DFT results

Task: estimate the DFT (PBEsol) result for ZrTi2N in Cmmm.
Answer: density of states within about 0.4 eV of the Fermi energy 0.598 states/eV per atom

Q: What does DFT-LDA give for a rhodium-for-zinc substitution (RhZn) in spinel ZnGa2O4 (substitution level 1/4) (remark: doubtful)?
A: The calculated largest eigenvalue gap in the neighborhood of the Fermi level is 0.732 eV.

Task: estimate the MACE-MPA-0 (machine-learned potential) result for ZnCuAl4O8 in F-43m.
Answer: transverse wave speed c_T in a polycrystalline solid 4.420 km/s and Debye temperature (elastic) 687.0 K

Task: estimate the r2SCAN meta-GGA result for a neutral In-on-P antisite (site 2 of 3) in InGa6P3Sb4 in Cm (42-atom cell, from the pure elements) (remark: doubtful).
Answer: formation enthalpy 1.85 eV

Q: What does r2SCAN meta-GGA give for a (001)-oriented surface of Sc3Zr2Co2 in C2/m (22.3 Å thick)?
A: The density of states within about 0.2 eV of the Fermi energy is 1.148 states/eV per atom.

Task: estimate the HSE06 hybrid DFT result for a (100)-oriented surface of TiV3 in P4/nmm (4.5 Å thick).
Answer: density of states within about 0.2 eV of the Fermi energy 0.692 states/eV per atom

Q: What does r2SCAN meta-GGA give for Bi4Se3O4 in Amm2?
A: The average electron effective mass is 0.44 m₀.

Q: What does HLE16 give for the (010) surface of Si in P21/m (5.8 Å film, hydrogen-capped)?
A: The calculated energy gap is 2.92 eV.
Measurements on bulk Si (diamond structure, Fd-3m) find a band gap of 1.12 eV.

Task: estimate the rigid-ion Morse (force field) result for SrZrO3 in Pnma.
Answer: mean atomic volume 14.0 Å3/atom
In experiments on it, the volume is 13.79 Å³/atom (diffraction).

Q: What does DFT (PBEsol) give for a neutral Cu interstitial in PdAu6Cu in P4/mmm (32-atom cell)?
A: The density of states within about 0.4 eV of the Fermi energy is 0.307 states/eV per atom.

Task: estimate the DFT (PBEsol) result for a (010)-oriented surface of Ag2ZnF5 in Cmcm (10.8 Å thick).
Answer: vacuum work function 7.10 eV

Q: What does DFT (PBEsol) give for a (110)-oriented surface of Ta5W4Al in P4/mmm (6.9 Å thick) (remark: doubtful)?
A: The density of states within about 0.2 eV of the Fermi energy is 0.927 states/eV per atom.

Task: estimate the DFT (PBEsol) result for a (11-20)-oriented surface of UCuGe in P-6m2 (8.2 Å thick).
Answer: average distance from each atom to its closest neighbor 2.552 Å, z_max − z_min of the slab's atomic positions 6.387 Å and minimum nearest-neighbour distance 2.323 Å

Q: What does HSE06 hybrid DFT give for a (100)-oriented surface of BaAu2BiSb in P4/nmm (9.9 Å thick) (remark: doubtful: it includes the strain energy of another functional's geometry)?
A: The specific surface energy is 0.49 J/m^2.

Task: estimate the HSE06 hybrid DFT result for a (001)-oriented surface of CoSe2 in Fd-3m (4.8 Å thick).
Answer: density of states within about 0.2 eV of the Fermi energy 0.507 states/eV per atom

Task: estimate the DFT-LDA result for a selenium-for-antimony substitution (SeSb) (5-fold site) in stibnite Sb2S3 in Pnma (substitution level 1/16).
Answer: calculated largest eigenvalue gap in the neighborhood of the Fermi level 0.435 eV and calculated energy separation between the highest filled and lowest empty states 0.000 eV
In the lab, undoped Sb2S3 (orthorhombic, Pnma) shows a band gap of 1.7 eV (300 K).

Task: estimate the HISS result for a (010)-oriented surface of SrTeO4 in P2/c (18.1 Å thick).
Answer: calculated energy gap 4.80 eV

Task: estimate the r2SCAN meta-GGA result for an aluminum-for-indium substitution (AlIn) in Ti8In2C3N3 in P-3m1 (with 25% aluminum).
Answer: unit cell dimension a 3.063 Å, unit-cell parameter c 23.76 Å, average of the 12 shortest interatomic distances from the doping site 2.964 Å and volume change per atom -1.095 %

Q: What does r²SCAN+rVV10 give for a (110)-oriented surface of ordered CoGe0.2Si0.8 in P4/m (13.6 Å thick)?
A: The vacuum work function is 4.69 eV.

Task: estimate the r2SCAN meta-GGA result for a neutral yttrium-site vacancy (VY) in YScCu in P31m (cell size N_atoms = 27).
Answer: largest displacement of a host atom 0.482 Å

Task: estimate the HSE06 hybrid DFT result for Li substituting for V in V in Im-3m (1 in 32).
Answer: density of states within about 0.4 eV of the Fermi energy 1.151 states/eV per atom

Task: estimate the r²SCAN+SOC result for a germanium-for-gallium substitution (GeGa) (5-fold site) in LaGa6 in P4/nbm (substitution level 1/24).
Answer: density of states within about 0.4 eV of the Fermi energy 0.218 states/eV per atom

Task: estimate the r2SCAN meta-GGA result for a neutral Nb vacancy in K2NbCl6 in P4/mnc (36-atom cell, from the pure elements).
Answer: formation enthalpy 5.68 eV

Q: What does r²SCAN+SOC give for a (110)-oriented surface of V4MoIr5 in P4/mmm (3.9 Å thick)?
A: The vacuum work function is 4.71 eV.

Task: estimate the DFT (PBEsol) result for a (010)-oriented surface of UReB4 in Cmmm (9.3 Å thick).
Answer: calculated energy gap 0.00 eV

Task: estimate the rMS-RPBEl result for Ag5Cu2 in I4/mmm.
Answer: calculated energy gap 0.00 eV

Q: What does rev-vdW-DF2 give for Sc2Se3 in P-3m1 (remark: without LO-TO splitting)?
A: The highest-frequency Γ mode without LO–TO splitting is 287 cm-1.

Q: What does DFT (PBEsol) give for BaCu2P2 in I4/mmm?
A: The E_f is -0.59 eV/atom.

Task: estimate the HISS result for As substituting for Al in YAlO3 in Pnma (1 in 8).
Answer: calculated largest eigenvalue gap in the neighborhood of the Fermi level 5.470 eV and calculated energy separation between the highest filled and lowest empty states 5.470 eV

Task: estimate the r2SCAN meta-GGA result for a (11-20)-oriented surface of CoNiCu2 in R3m (6.2 Å thick).
Answer: vacuum work function 4.40 eV

Q: What does LAK give for Sr3MgO in Pm-3m?
A: The density of states within about 0.4 eV of the Fermi energy is 0.643 states/eV per atom.

Q: What does r2SCAN meta-GGA give for ordered In0.25Al0.75As0.25Sb0.75 in Cm?
A: The average electron effective mass is 0.12 m₀.